{"formula": "CoBr2", "sg": "P-3m1", "xc": "revPBE", "remark": "it relaxed far from the starting structure", "ε_inf": 4.23}
{"formula": "NiO (nickelous oxide)", "sg": "Fm-3m", "case": "single point on the r2SCAN geometry", "xc": "HSE06 hybrid DFT", "remark": "on the structure from r²SCAN", "ε_inf": 5.12, "observed": "electronic permittivity 5.7 (298 K)"}
{"formula": "Ruddlesden-Popper Sr2TiO4", "sg": "I4/mmm", "xc": "r2SCAN meta-GGA", "ε_inf": 4.54, "observed": "electronic permittivity 4.5 (powder, infrared reflectivity fit)"}
{"formula": "Bi2O2Se (bismuth oxyselenide)", "sg": "I4/mmm", "xc": "r2SCAN meta-GGA", "ε_inf": 11.0, "observed": "electronic permittivity 13.3 (single crystal, in the basal plane, infrared reflectivity fit)"}